Simulation summary

When PtPdIn (C2/m) is calculated with PET-OMat-S (machine-learned potential), the formation energy is -0.47 eV/atom.
We ran HSEsol on Pd₃Au₈ (C2/m) and found that its density of states within about 0.4 eV of the Fermi level is 0.234 states/eV per atom.
We ran r2SCAN on Pd substituting for Cu in YbCuSb (P63/mmc) (1 in 8) and found that its lattice constant a is 4.436 Å, its lattice constant c is 7.920 Å, its mean distance from the doped site to its 3 nearest neighbours is 2.628 Å and its change in volume per atom is 0.874 %.
We ran r2SCAN+SOC on LaScPd₂Ga₂ (P-3m1) and found that its volume is 20.1 Å³/atom.
We ran SevenNet-l3i5 (machine-learned potential) on the (001) surface of V₁₁Mo (Immm) (19.0 Å film) and found that its surface energy is 2.49 J/m2.
We ran r2SCAN on a substitutional Tc impurity at the Mn site in rubidium permanganate (RbMnO₄) (Pnma) (1 in 4) and found that its substitution energy is -1.48 eV.
When the (110) surface of MgSc₂Fe (P4/mmm) (6.6 Å film) is calculated with r2SCAN, the density of states within about 0.2 eV of the Fermi level is 1.198 states/eV per atom.
We ran PBEsol on SrSnS₂ (Pmn2₁) and found that its elastic Debye temperature is 279.2 K.
We ran LDA on the (010) surface of MgCdSe₂ (Cm) (4.3 Å film) and found that its electron affinity is 3.73 eV.
When a substitutional Fe impurity at the vanadium site (site 1 of 7) in V₁₅Mn (Cmmm) (1 in 30) is calculated with r2SCAN+rVV10, the density of states within about 0.4 eV of the Fermi level is 1.318 states/eV per atom.
We ran SOGGA on neutral Zn on the Ir site in ZnIrF₆ (R-3) (32-atom cell, from the pure elements) (remark: doubtful: it includes the strain energy of another functional's geometry) and found that its formation energy is -1.70 eV.
We ran PBEsol on CrRh₂ (P6₃/mmc) and found that its bulk modulus is 280 GPa.
When a sheet of HfTiSnS6 (Cm) (1 layer) is calculated with LDA, the hole mass (harmonic mean over directions) is 0.336 m_e.
When ZrHgS₂ (R-3m) is calculated with PBEsol (remark: doubtful: it relaxed to a cell whose proportions differ from the given one's by over 8%), the lowest optical phonon at the zone centre (negative if imaginary) is 21.10 cm⁻¹.
When a (001) film of MnO2 (about 10 Å thick, with Se for the outermost O) is calculated with HSEsol, the calculated band gap is 0.00 eV.
When W2Si (Fddd) is calculated with PBEsol, the calculated band gap is 0.00 eV.
When a neutral vacant Se site in a sheet of Hf₃Se₂ (20-atom cell) is calculated with PBEsol (remark: doubtful), the work function is 3.92 eV.
We ran PET-OMat-S (machine-learned potential) on the (010) surface of Sc4AsTe4 (C2/m) (8.0 Å film) and found that its surface energy is 0.69 J/m2.
When a substitutional As impurity at the Si site (5-fold site) in Ba₂Au₄AgSi₃ (C222) (1 in 9) is calculated with HSE06, the substitution energy is -0.76 eV.
We ran SevenNet-l3i5 (machine-learned potential) on HfRu₃C (R-3m) and found that its volume is 13.6 Å³/atom.
When a substitutional N impurity at the P site in In₅P₂As₃ (C2) (1 in 6) is calculated with HSE06, the calculated widest gap near the Fermi level is 0.510 eV and the calculated gap between filled and empty levels is 0.510 eV. Experimentally, In5P2As3 (alloy, F-43m) has a band gap of 0.79 eV (film, 77 K, photoluminescence).
When BaSrW₂O₈ (I-4m2) is calculated with vdW-DF3-opt1, the electron effective mass is 1.01 m_e.
When Sc4FeRh3 (I4/mmm) is calculated with LDA, the density of states within about 0.4 eV of the Fermi level is 0.567 states/eV per atom.
When the (001) surface of CaLaCuTe3 (P21/m) (9.6 Å film) is calculated with vdW-DF, the ionization potential is 4.54 eV.
We ran PBEsol on a substitutional Sb impurity at the Sn site (3-fold site) in Sr₃Zn₂Sn₄ (C2/m) (1 in 12) and found that its density of states within about 0.4 eV of the Fermi level is 0.306 states/eV per atom.
When a substitutional Sn impurity at the Nb site in KNaLaNbO₅ (P4/nmm) (1 in 4) is calculated with PBEsol, the substitution energy is 6.76 eV.
When PtAs (P-3m1) is calculated with r2SCAN, the density of states within about 0.4 eV of the Fermi level is 0.384 states/eV per atom.
When a substitutional Cu impurity at the Pd site in W₂Ir₉Pd (P4/mmm) (1 in 4) is calculated with r2SCAN, the lattice constant a is 3.869 Å, the lattice constant c is 11.55 Å, the mean distance from the doped site to its 12 nearest neighbours is 2.748 Å and the change in volume per atom is -0.340 %.
When SrMg₆Al₂ (P4/mmm) is calculated with AM05, the calculated band gap is 0.00 eV.
When a substitutional As impurity at the Te site (next to 3 Cd and 1 Hg) in Cd₅HgSe₄Te₂ (Cm) (1 in 6) is calculated with optB88-vdW (remark: doubtful: it includes the strain energy of another functional's geometry), the substitution energy is 1.18 eV.
When the (11-20) surface of BaPtTe (P6₃/mmc) (4.6 Å film) is calculated with r2SCAN, the surface energy is 0.41 J/m2.
We ran rMS-RPBEl on neutral H in an interstitial position in V₅Ga₃ (I-4m2) (32-atom cell, V-rich) (remark: doubtful: it includes the strain energy of another functional's geometry) and found that its formation energy is 0.56 eV.